Simulation summary

Calculations on Si<sub>2</sub>SeCTe<sub>5</sub> in P3m1, trigonal with LDA (remark: doubtful) yield a density of states within about 0.2 eV of the Fermi level of 0.156 states/eV per atom.
Calculations on Cd<sub>2</sub>AsCl in P3m1, trigonal (at 3 GPa) with HSE06 yield a computed band gap of 0.00 eV.
With HSE06, we obtain for rutile GeO<sub>2</sub> (+1% equibiaxial strain in (001)) a computed smallest direct gap of 3.081 eV. Experimentally, unstrained GeO2 (rutile, P42/mnm) has a band gap of 4.68 eV.
With PET-OMat-S (machine-learned potential), we obtain for antifluorite Mg<sub>2</sub>Pb a longitudinal speed of sound in a polycrystal of 3.391 km/s, a transverse speed of sound in a polycrystal of 1.998 km/s and an elastic Debye temperature of 218.4 K. In the lab, Mg2Pb (Fm-3m) shows a Debye temperature of 244 K.
With GGA-PBE, we obtain for the potassium lutetium hafnium selenide KLuHf<sub>2</sub>Se<sub>6</sub> in Amm2, orthorhombic (remark: doubtful: the gap is so narrow that the bands may be inverted) an electron effective mass of 0.56 m_e.
Calculations on a sheet of GaCl3 with GGA-PBE yield a mean distance to the nearest neighbour of 2.402 Å, a height between the outermost atoms of 2.755 Å, a lattice constant a of 6.145 Å and a mean distance from the Ga site to its 6 nearest neighbours of 2.402 Å.
With PBE+D3(BJ), we obtain for the nickel iridium chloride NiIrCl<sub>6</sub> in C2, monoclinic a shortest distance from Cl to its first shell of neighbours of 2.330 Å and a longest distance from Cl to its first shell of neighbours of 2.348 Å.
With SevenNet-l3i5 (machine-learned potential), we obtain for CdZn2Se3 in P3m1 a bulk modulus of 51 GPa.
Calculations on MgPb<sub>2</sub>TeO<sub>6</sub> in Fm-3m, cubic (+1% equibiaxial strain in (001)) with CHGNet 0.3.0 (machine-learned potential) (remark: without LO-TO splitting) yield a highest zone-center phonon of 700 cm-1. In experiments on unstrained MgPb2TeO6 (Fm-3m), the highest zone-centre phonon is 761 cm⁻¹ (powder, Raman).
Calculations on the cobalt nickel germanide Co<sub>3</sub>NiGe<sub>4</sub> in R3, rhombohedral (-1.6% equibiaxial strain in (0001)) with GGA-PBEsol yield an energy relative to the unstrained cell of 6.348 meV/atom and a mean in-plane stress, positive in tension of -5.331 GPa.
With PBE0, we obtain for ordered InAs<sub>0.5</sub>Sb<sub>0.5</sub> in R3m, rhombohedral a computed band gap of 0.27 eV. In experiments on InAs0.5Sb0.5 (alloy, zinc blende, F-43m), the band gap is 0.11 eV (film, 5 K, magneto-infrared transmission).
With GGA-PBEsol, we obtain for TiMo intermetallic in R-3m, rhombohedral a formation energy of 0.17 eV/atom.